Simulation summary

Ta$_{2}$NbIr$_{3}$Al$_{3}$ (Amm2) by GGA-PBEsol -> volume 15 Å³ per atom
lanthanum copper oxyselenide (P4/nmm) by SCAN+rVV10 -> mean electron effective mass 0.54 electron masses
PtSi$_{2}$ (Pnnm) by LDA+SOC -> density of states within about 0.2 eV of the Fermi level 0.354 states/eV per atom
gallium(II) selenide (F-43m) by r²SCAN-L -> density of states within about 0.2 eV of the Fermi level 0.752 states/eV per atom, mean Fermi velocity 4.013 10⁵ m/s, energy relative to the I4/mmm structure 197.8 meV/atom
FePd$_{5}$Sb (P4/mmm), uniaxially strained by -0.75% along [110] by HSEsol -> density of states within about 0.4 eV of the Fermi level 0.199 states/eV per atom, largest spin moment on one atom 3.932 μB
C$_{6}$H$_{14}$N$_{2}$ (P2$_{1}$/c), (001) in-plane biaxial strain of +2.25% by r²SCAN+D3(BJ) -> volume 8 Å³ per atom [experimental value: unstrained C6H14N2 (P21/c): volume 8.18 Å³/atom (220 K, diffraction)]
PtAg$_{3}$ (I4/mmm) by HSE06 -> bulk modulus 122 GPa
PtNi$_{2}$In$_{4}$ (R-3m) by SevenNet-l3i5 (machine-learned potential) -> shear modulus (Hill average) 20.68 GPa, Young's modulus (Hill average) 57.83 GPa, elastic constant C11 112.0 GPa, elastic constant C12 86.50 GPa, elastic constant C13 82.74 GPa, elastic constant C33 122.8 GPa
NdNiAl$_{2}$ (Cmcm), uniaxially strained by -1% along [001] by GGA-PBEsol -> longest distance from Al to its first shell of neighbours 2.782 Å
NdVO3 (Pm-3m) by r²SCAN (remark: doubtful) -> volume 12 Å³ per atom [experimental value: volume 11.77 Å³/atom (diffraction)]
Ba$_{3}$BiAs$_{4}$ (Immm), uniaxially strained by +1.5% along [001] by r²SCAN+SOC (remark: doubtful) -> density of states within about 0.2 eV of the Fermi level 0.372 states/eV per atom
VInO$_{3}$ (P6$_{3}$/mmc) by MACE-MPA-0 (machine-learned potential) -> shear modulus (Hill average) 27.40 GPa, Young's modulus (Hill average) 77.68 GPa, elastic constant C11 228.2 GPa, elastic constant C12 212.9 GPa, elastic constant C13 96.07 GPa, elastic constant C33 195.3 GPa
wolframite-type gallium tantalate, (001) in-plane biaxial strain of +2% by SG4 -> calculated smallest direct gap 3.684 eV
Nb$_{3}$MoSe$_{2}$Te$_{6}$ (P3m1), uniaxially strained by -1.5% along [1-100] by r²SCAN+rVV10 -> density of states within about 0.4 eV of the Fermi level 0.648 states/eV per atom, energy relative to the unstrained cell 1.933 meV/atom, uniaxial stress, positive in tension -1.495 GPa
Ca$_{2}$PdAu$_{3}$Al$_{2}$ (P3m1) by r²SCAN -> density of states within about 0.2 eV of the Fermi level 0.449 states/eV per atom, shear modulus (Hill average) 28.81 GPa, Young's modulus (Hill average) 74.47 GPa, elastic constant C11 132.0 GPa, elastic constant C12 73.43 GPa, elastic constant C13 39.23 GPa
KIrS2 (R-3m) by optB88-vdW -> elastic Debye temperature 327.2 K
Cu2MnSiS3Se (Cm) by PBEsol+SOC -> largest spin moment on one atom 4.176 μB, largest orbital moment on one atom, in size 0.005 μB
calcium selenite (P2$_{1}$/c) by r²SCAN -> calculated band gap 4.8 eV
monoclinic cerium niobate by SOGGA (remark: doubtful: it includes the strain energy of another functional's geometry) -> formation energy -3.1 eV per atom
rhombohedral bismuth(III) telluride by rVV10 (remark: doubtful: the gap is so narrow that the bands may be inverted) -> mean electron effective mass 0.08 electron masses [experimental value: electron mass 0.58 m_e (tetradymite, density-of-states)]
USb2O6 (P-3m1) by GGA-PBEsol (remark: without LO-TO splitting) -> highest zone-center phonon frequency 597 cm⁻¹
Hf$_{2}$Ir$_{2}$Co$_{2}$InSn (P-4m2) by PBEsol+SOC -> net magnetic moment 0.4 μB per atom
MnCo$_{4}$Pt (P2/m), uniaxially strained by +3% along [100] by r²SCAN -> net magnetic moment 1.9 μB per atom
MgAgAlSe$_{3}$ (Cm), 57% unlike-species pairs, Cm ordering by r²SCAN+rVV10 (remark: doubtful: it includes the strain energy of another functional's geometry) -> energy relative to the Cm order with 71% unlike pairs 67.51 meV/atom